DFT-PBEsol predicts that wurtz-stannite Ag2CdSiS4 (biaxially strained by -1.2% in the (010) plane) has a computed band gap of 1.04 eV. In the lab, unstrained Ag2CdSiS4 (Pmn21) shows a band gap of 2.56 eV (powder, diffuse reflectance). optB88-vdW gives Ti6Al3CN2 [C2/m, no. 12] a density of states within about 0.4 eV of the Fermi level of 0.493 states/eV per atom.